RPBE run on C15 ZrNi2 finished: volume = 14.5 Å³/atom; vs measured: volume 13.84 Å³/atom (diffraction)
DFT (r2SCAN) run on ceria (CeO2) (Fm-3m, No. 225) finished: volume = 13.4 Å³/atom; vs measured: volume 13.18 Å³/atom (298 K, diffraction)
DFT-LDA run on MnZn (Pm-3m, No. 221) finished: volume = 12.2 Å³/atom; vs measured: volume 14.47 Å³/atom (diffraction)
GFN1-xTB (tight binding) run on SiSn (P63mc, No. 186), external pressure of 2 GPa finished: volume = 26.6 Å³/atom
DFT (PBEsol) run on MnIrB2P2 (P1, No. 1), external pressure of 4 GPa (remark: doubtful: the cells may differ in a second way, such as a distortion that only some of them made, so their differences needn't come from the stated change) finished: volume = 11.1 Å³/atom
DFT (PBEsol) run on ferroelectric NaNO2, +1.6% strain applied along the [001] axis finished: volume = 13.4 Å³/atom; vs measured: unstrained NaNO2 (Imm2): volume 13.92 Å³/atom (diffraction)
DFT (PBEsol) run on CsCl-type AuMg finished: volume = 17.3 Å³/atom; vs measured: volume 17.48 Å³/atom (diffraction)
PBE+U run on Mg2CrWO8 (Amm2, No. 38) finished: volume = 13.3 Å³/atom
DFT (PBEsol) run on CoCu3Al8 (C2, No. 5) finished: volume = 14.2 Å³/atom
DFT (PBE) run on GaAlAsSb (P3m1, No. 156) finished: volume = 27.0 Å³/atom
SevenNet-l3i5 (machine-learned potential) run on rock-salt ZrN (Fm-3m, No. 225) finished: volume = 12.3 Å³/atom; vs measured: volume 11.99 Å³/atom (diffraction)
DFT (PBEsol) run on Nb5V2C3N4 (Imm2, No. 44), (001) plane strained biaxially by -1.2% finished: volume = 10.0 Å³/atom